Calculated properties

## triclinic Pt<sub>10</sub>GaSn (P-1)
DFT (r2SCAN) results
formation energy from the elements: -0.24 eV atom⁻¹

## La2HfZrN2O4 (C2)
r2SCAN+D3(BJ) results
formation energy from the elements: -3.13 eV atom⁻¹

## tetragonal CsAgC<sub>2</sub> (P4<sub>2</sub>/mmc)
PET-MAD-S 1.6 (machine-learned potential) results
formation energy from the elements: 0.27 eV atom⁻¹

## trigonal Ca<sub>2</sub>PbSe<sub>3</sub> (P-3m1)
WC results
formation energy from the elements: -1.53 eV atom⁻¹

## tetragonal ZnPbP<sub>2</sub> (I-42d)
DFT (LDA) results
remark: doubtful: it includes the strain energy of another functional's geometry
formation energy from the elements: 0.01 eV atom⁻¹

## tetragonal BaAgC<sub>2</sub> (P4/mmm)
WC results
formation energy from the elements: 1.48 eV atom⁻¹

## tetragonal LaIrGe<sub>3</sub> (I4mm)
DFT (r2SCAN) results
formation energy from the elements: -0.77 eV atom⁻¹

## TaNbW2C2 (Pm)
DFT-PBEsol results
formation energy from the elements: -0.37 eV atom⁻¹

## orthorhombic TiHfB<sub>2</sub> (Amm2)
SevenNet-l3i5 (machine-learned potential) results
formation energy from the elements: -0.78 eV atom⁻¹

## HfZr3C4 (Cmmm)
DFT (r2SCAN) results
formation energy from the elements: -1.08 eV atom⁻¹

## hexagonal Zr<sub>3</sub>PtNi<sub>2</sub>Zn<sub>3</sub> (P-62m)
DFT (LDA) results
formation energy from the elements: -0.58 eV atom⁻¹

## orthorhombic Br<sub>4</sub>ICl<sub>3</sub> (Imm2)
PET-OMAD-S+D3(BJ) (machine-learned potential) results
formation energy from the elements: -0.40 eV atom⁻¹

## tetragonal Li<sub>2</sub>Bi<sub>2</sub>O<sub>2</sub>SSe (P4mm)
HSE06+D3(BJ) results
remark: doubtful: it includes the strain energy of another functional's geometry
formation energy from the elements: -1.24 eV atom⁻¹

## orthorhombic HfZrB<sub>2</sub> (Amm2)
PET-OMAD-S (machine-learned potential) results
formation energy from the elements: -0.79 eV atom⁻¹

## tetragonal MgCoNi<sub>2</sub>C (P4/mmm)
PET-OMat-S (machine-learned potential) results
formation energy from the elements: -0.15 eV atom⁻¹

## monoclinic SiSe<sub>2</sub> (silicon(IV) selenide) (P2<sub>1</sub>/c)
MACE-MPA-0+D3(BJ) (machine-learned potential) results
formation energy from the elements: -0.43 eV atom⁻¹
experiment: SiSe2 (Ibam): formation enthalpy = -180 kJ/mol (298 K, thermochemical tables)

## orthorhombic Li<sub>6</sub>ZrSn (Amm2)
PET-OMat-S (machine-learned potential) results
formation energy from the elements: -0.04 eV atom⁻¹

## trigonal BaSrCu<sub>2</sub>Zn<sub>2</sub> (P-3m1)
hybrid DFT (HSE06) results
formation energy from the elements: -0.11 eV atom⁻¹

## tetragonal Rh<sub>3</sub>Pt<sub>3</sub>Au<sub>2</sub>Zn<sub>4</sub> (I4/mmm)
PET-OMAD-S (machine-learned potential) results
formation energy from the elements: -0.28 eV atom⁻¹

## HfSi (Cmcm)
DFT-PBEsol results
formation energy from the elements: -0.90 eV atom⁻¹
experiment: HfSi (Pnma): formation enthalpy = -34 kcal/mol (298 K, listed as formation energy)

## PtI2Br2 (P2/m)
r2SCAN+D3(BJ) results
formation energy from the elements: -0.40 eV atom⁻¹

## MgHgZn2Te4 (P-4m2)
PET-OMAD-S+D3(BJ) (machine-learned potential) results
formation energy from the elements: -0.34 eV atom⁻¹

## orthorhombic Sc<sub>3</sub>AsS<sub>2</sub> (Immm)
DFT (r2SCAN) results
formation energy from the elements: -1.99 eV atom⁻¹

## rhombohedral As<sub>2</sub>S<sub>2</sub>Se (R-3m)
r2SCAN+rVV10+SOC results
formation energy from the elements: -0.09 eV atom⁻¹